{"compound": "YCoGeH2", "space_group": "P63/mmc", "method": "r2SCAN+rVV10", "calculated bandgap energy [eV]": 0.0}
{"compound": "ordered NiSn0.25Ge0.75", "space_group": "Pm", "method": "r²SCAN", "calculated bandgap energy [eV]": 0.0}
{"compound": "La2InSe4Cl", "space_group": "Pbam", "method": "HSE06", "calculated bandgap energy [eV]": 1.6}
{"compound": "Rb2Bi2ZrSe6", "space_group": "P-31m", "method": "HSE06", "calculated bandgap energy [eV]": 2.1}
{"compound": "Ba3Au", "space_group": "R-3c", "method": "r²SCAN", "calculated bandgap energy [eV]": 0.0}
{"compound": "CNI", "space_group": "R3m", "method": "rev-vdW-DF2", "calculated bandgap energy [eV]": 4.2}
{"compound": "KCuI4", "space_group": "Cmcm", "method": "HSE06", "calculated bandgap energy [eV]": 1.9}
{"compound": "SnP2Se6", "space_group": "R3", "system": "start: r²SCAN", "method": "GW (G₀W₀@r2SCAN)", "calculated bandgap energy [eV]": 1.5}
{"compound": "CsLiMn2As2", "space_group": "P4/nmm", "method": "r2SCAN+rVV10", "calculated bandgap energy [eV]": 0.8}
{"compound": "InAl2P3", "space_group": "Cmc21", "method": "HSE06", "calculated bandgap energy [eV]": 2.5}
{"compound": "cesium dichloroiodide", "space_group": "Pa-3", "method": "HSE06", "calculated bandgap energy [eV]": 3.7}
{"compound": "CaAlSiH", "space_group": "P3m1", "method": "PBE", "calculated bandgap energy [eV]": 0.4}
{"compound": "ordered Cs0.5Rb0.5Te", "space_group": "P-6m2", "method": "HSE06", "calculated bandgap energy [eV]": 1.3}
{"compound": "ReI2Cl2", "space_group": "Fdd2", "method": "HSE06", "calculated bandgap energy [eV]": 1.9}
{"compound": "manganese aluminum germanide", "space_group": "P4/nmm", "method": "PBE", "calculated bandgap energy [eV]": 0.4, "lab value": "band gap = 0 eV (metallic, no gap)"}
{"compound": "CsK2Au3S3", "space_group": "Cmcm", "method": "HSE06", "calculated bandgap energy [eV]": 2.9}